## wolframite-type MnMoO4, structure from r2SCAN relaxation
DFT-HSE06 results
remark: on the structure from r²SCAN, of the electrons alone, at long wavelengths
refractive index: 2.48
birefringence: 0.274
measured: MnMoO4 (C2/m): refractive index 2.11 (mean index, strongly birefringent)

## trigonal Li2ZrF6
r2SCAN+rVV10 results
volume: 10.8 Å³ per atom
measured: volume 11.09 Å³/atom (diffraction)

## rock-salt CaO (space group Fm-3m, no. 225)
rev-vdW-DF2 results
isotropic shear modulus: 79.9 GPa
isotropic Young's modulus: 194 GPa
isotropic Poisson's ratio: 0.212
elastic constant C11: 225 GPa
elastic constant C12: 55.8 GPa
elastic constant C13: 55.8 GPa
measured: shear modulus 80.59 GPa (B1), Young's modulus 200 GPa (ceramic), Poisson's ratio 0.212 (rock salt, 298 K, Hill average of single-crystal constants, ultrasonic pulse), C11 220.5 GPa (lime, single crystal, 298 K), C12 60 GPa

## hcp Re
optB88-vdW results
longitudinal speed of sound: 5.34 km/s
transverse speed of sound: 2.87 km/s
Debye temperature: 386 K
measured: longitudinal speed of sound 5.3 km/s, transverse speed of sound 2930 m/s (hcp), Debye temperature 415 K (calorimetric, low-temperature specific heat)

## monoclinic MoF5 (space group C2/m, no. 12)
rev-vdW-DF2 results
spin moment of Mo: 0.43 μB

## orthorhombic Mg10Si3O14(OH)4 (space group Pnn2, no. 34)
MS2 results
bulk modulus: 152 GPa
measured: Mg10Si3O14(OH)4 (superhydrous phase B, Pnnm): bulk modulus 142.6 GPa (300 K, pressure derivative 5.8, quartz pressure standard, diamond anvil cell compression)

## orthorhombic BiO(IO3) (space group Pca21, no. 29), after r2SCAN+rVV10 structural relaxation
PBEsol-1/2 results
computed band gap: 3.79 eV
measured: optical gap 3.2 eV (powder, indirect, hydrothermal 24 h, 30 nm crystallites, diffuse reflectance Tauc plot)

## tetragonal CsPb2Br5 (space group I4/mcm, no. 140)
BEEF-vdW results
volume: 38.0 Å³ per atom

## hexagonal close-packed Tb
r2SCAN0 results
remark: 4f moments left out
magnetic moment: 0.75 μB per atom
measured: saturation moment per atom 9.34 μB (hcp, 0 K)

## trigonal Rb3Sb2Br9 (space group P-3m1, no. 164)
r2SCAN+D3 results
lattice constant a: 7.766 Å
lattice constant c: 9.624 Å
measured: a = 7.939, c = 9.718 Å (diffraction)

## phenacite (Be2SiO4)
DFT-PBEsol results
formation energy: -2.84 eV per atom
measured: formation enthalpy -2149.3 kJ/mol (298.15 K)

## monoclinic K3Nb2AsSe11 (space group Cc, no. 9)
revTPSS results
lattice constant a: 14.995 Å
lattice constant b: 13.202 Å
lattice constant c: 9.961 Å
cell angle β: 99.15 degrees

## cubic EuTiO3 (space group Pm-3m, no. 221)
rev-vdW-DF2 results
bulk modulus: 187 GPa
measured: bulk modulus 180.9 GPa (cubic perovskite, powder, 300 K, high-pressure x-ray diffraction)

## α-Ce3Al
SCAN results
spin moment of Ce: 1.10 μB

## diamond cubic Si
optB86b-vdW results
isotropic shear modulus: 62.6 GPa
isotropic Young's modulus: 153 GPa
isotropic Poisson's ratio: 0.220
elastic constant C11: 154 GPa
elastic constant C12: 59.1 GPa
elastic constant C13: 59.1 GPa
measured: shear modulus 63.7 GPa (300 K), Young's modulus 170 GPa, Poisson's ratio 0.22 (polycrystal, polysilicon), C11 166 GPa (diamond, single crystal, pure), C12 63.5 GPa (single crystal, fitted to measured unstressed surface wave velocities, acoustic microscopy SAW velocities), C13 67.4 GPa (single crystal, sample axes, axes 1 and 2 not cube axes, laser ultrasonics group velocity)

## tetragonal NaInTe2 (space group I4/mcm, no. 140)
DFT-r2SCAN results
volume: 31.8 Å³ per atom
measured: volume 31.53 Å³/atom (diffraction)